Computed values

Calculations on PdB [Cmcm] with PET-MAD-S 1.6 (machine-learned potential) yield an average volume per atom of 10.4 Å^3/atom. Calculations on Ag3Cl5 [C2/m] with DFT-r2SCAN yield an average volume per atom of 24.2 Å^3/atom. Calculations on Al3Ga3N5P [Pmm2] (-1.5% [010] uniaxial strain) with DFT-r2SCAN yield an average volume per atom of 12.1 Å^3/atom. Calculations on Rh3RuZr2Hf2 [Cm] with MACE-MPA-0 (machine-learned potential) yield an average volume per atom of 17.9 Å^3/atom. Calculations on ordered Cd0.75Zn0.25S0.25Se0.75 [P3m1] with DFT-PBEsol yield an average volume per atom of 25.9 Å^3/atom. Calculations on Sn4MgN5 [Immm] with PET-MAD-S 1.6 (machine-learned potential) yield an average volume per atom of 12.9 Å^3/atom. Calculations on N2O [Pnma] with rev-vdW-DF2 yield an average volume per atom of 15.3 Å^3/atom. Calculations on VMoF6 [R-3] with DFT-HSE06 yield an average volume per atom of 14.0 Å^3/atom. Calculations on Zn2CuCdO4 [P2/m] (under an applied pressure of 4 GPa) with DFT-r2SCAN yield an average volume per atom of 10.5 Å^3/atom. With r²SCAN+D3(BJ), we obtain for SiNH6F [R3m] (under an applied pressure of 0.5 GPa) an average volume per atom of 9.4 Å^3/atom. Calculations on ZnMgBa2N [P4/mmm] with SCAN+rVV10 yield an average volume per atom of 27.1 Å^3/atom. With r²SCAN+D3(BJ), we obtain for Ti3S3SeTe2 [Cm] an average volume per atom of 22.9 Å^3/atom. With DFT-r2SCAN, we obtain for VWNi8 [Pmmm] an average volume per atom of 11.2 Å^3/atom. Calculations on NbRb2Br6 [Fm-3m] with AM05 yield an average volume per atom of 33.6 Å^3/atom. Calculations on Al2In2NAs3 [P3m1] with DFT-r2SCAN yield an average volume per atom of 22.1 Å^3/atom. Calculations on ordered ZnSe0.2Te0.8 [I-4] with DFT-PBEsol yield an average volume per atom of 26.8 Å^3/atom. With MACE-MPA-0 (machine-learned potential), we obtain for Nb2BaCu2O7 [I4/mmm] an average volume per atom of 13.3 Å^3/atom. Calculations on 15R-ZnS [R3m] (+4.5% biaxial strain in the (0001) plane) with Stillinger-Weber (force field) yield an average volume per atom of 20.6 Å^3/atom. Experimentally, unstrained ZnS (15-layer polytype, R3m) has a volume of 19.85 Å³/atom (diffraction). Calculations on MnGeO2 [Cmc21] (-1% isotropic strain within the (010) plane) with r²SCAN+rVV10 yield an average volume per atom of 13.1 Å^3/atom. Calculations on V2Ta2NiCo6 [P3m1] with DFT-r2SCAN yield an average volume per atom of 12.3 Å^3/atom. Calculations on Cd6S2SeTe3 [P3m1] (-1% uniaxial strain along [0001]) with DFT-r2SCAN yield an average volume per atom of 30.7 Å^3/atom. Calculations on anticotunnite magnesium germanide (+0.8% isotropic strain within the (001) plane) with CHGNet 0.3.0 (machine-learned potential) yield an average volume per atom of 20.7 Å^3/atom. With SCAN+rVV10, we obtain for TaYCdSrO6 [F-43m] an average volume per atom of 13.8 Å^3/atom. Calculations on Ir2ZrSi [Cmcm] with DFT-PBEsol yield an average volume per atom of 15.3 Å^3/atom.